We ran PET-OMat-S+D3(BJ) (machine-learned potential) on Mo4S2Se5Te (P3m1) and found that its K_0 is 59 GPa.

We ran Stillinger-Weber (force field) on Zn5S3Te2 (C2) and found that its K_0 is 88 GPa.

We ran MACE-MPA-0 (machine-learned potential) on Mg2InAl3O8 (Cm) and found that its K_0 is 168 GPa.

Measurements on GaAs (F-43m) find a bulk modulus of 75.3 GPa (zincblende). When zinc-blende GaAs (F-43m) is calculated with PBE, the K_0 is 60 GPa.

We ran PET-OMat-S+D3(BJ) (machine-learned potential) on InGaSeTe (Pm) and found that its K_0 is 28 GPa.

Experiment gives ZnO (zincite, P63mc) a bulk modulus of 139.4 GPa (polycrystal, 298 K, adiabatic, 99% dense, ultrasonic interferometry). We ran BLYP on B3 ZnO (remark: doubtful: the differences between the cells may be largely numerical noise or rounding) and found that its K_0 is 139 GPa.

When CsRbNi2Cl6 (P-6m2) is calculated with PBE, the K_0 is 15 GPa.

We ran PET-MAD-S 1.6 (machine-learned potential) on HfZrB4 (Immm) and found that its K_0 is 192 GPa.

We ran PBE on Sc2TaNbN4O2 (Amm2) and found that its K_0 is 147 GPa.

When InAl3O6 (R3) is calculated with MACE-MPA-0 (machine-learned potential), the K_0 is 202 GPa.

When Ti2Nb3N5 (P-6m2) is calculated with PET-MAD-S 1.6 (machine-learned potential), the K_0 is 242 GPa.

When PdNiGeSi (Pmm2) is calculated with MACE-MPA-0 (machine-learned potential), the K_0 is 119 GPa.

When thortveitite (Sc2Si2O7) is calculated with MACE-MPA-0 (machine-learned potential), the K_0 is 157 GPa.

When AlGa3PSb3 (Pm) is calculated with PBEsol, the K_0 is 57 GPa.

When Hg6ZnSeTe6 (R3m) is calculated with MACE-MPA-0 (machine-learned potential), the K_0 is 37 GPa.

We ran MACE-MPA-0 (machine-learned potential) on SnSi7Ge3C5 (Cm) and found that its K_0 is 116 GPa.

When ZrSc2Ru3P3 (Amm2) is calculated with MACE-MPA-0 (machine-learned potential), the K_0 is 203 GPa.

We ran MACE-MPA-0 (machine-learned potential) on Mg2Zn3O5 (Imm2) and found that its K_0 is 123 GPa.

We ran MACE-MPA-0 (machine-learned potential) on HfSc5FeSb2 (Amm2) and found that its K_0 is 77 GPa.

We ran PET-MAD-S 1.6+D3(BJ) (machine-learned potential) on In4AlGaAs6 (Cm) and found that its K_0 is 61 GPa.

We ran GFN1-xTB (tight binding) on B2PN (Cm) and found that its K_0 is 231 GPa.

When WMoGe2Si2 (C2/m) is calculated with PET-MAD-S 1.6 (machine-learned potential), the K_0 is 185 GPa.

We ran PET-MAD-S 1.6 (machine-learned potential) on Ba4HF3Cl4 (I-42m) and found that its K_0 is 42 GPa.

When BiSbTeSe2 (alloy, R-3m) is measured, the bulk modulus is 46.5 GPa (high-pressure X-ray diffraction). When BiSbTeSe2 (R3m) is calculated with PBE+D3(BJ), the K_0 is 40 GPa.

We ran PBE on La2AlGaO6 (R-3) and found that its K_0 is 171 GPa.

We ran PET-OMAD-S (machine-learned potential) on HfGeSi4N8 (R3m) and found that its K_0 is 256 GPa.

We ran PBE on CsK3Se6 (Cm) and found that its K_0 is 13 GPa.

We ran PBE on Hf2CN (P4/mmm) and found that its K_0 is 264 GPa.

When ScIn3AlGaN6 (Cm) is calculated with PET-OMAD-S (machine-learned potential), the K_0 is 148 GPa.

When Mo3ReS8 (Pmm2) is calculated with GFN1-xTB (tight binding) (remark: doubtful: it relaxed to a cell whose proportions differ from the given one's by over 8%), the K_0 is 52 GPa.

When Hg4TiGeSe8 (C2) is calculated with SevenNet-0 (machine-learned potential), the K_0 is 19 GPa.

We ran PET-MAD-S 1.6 (machine-learned potential) on KRbY2Cd2As4 (Cm) and found that its K_0 is 47 GPa.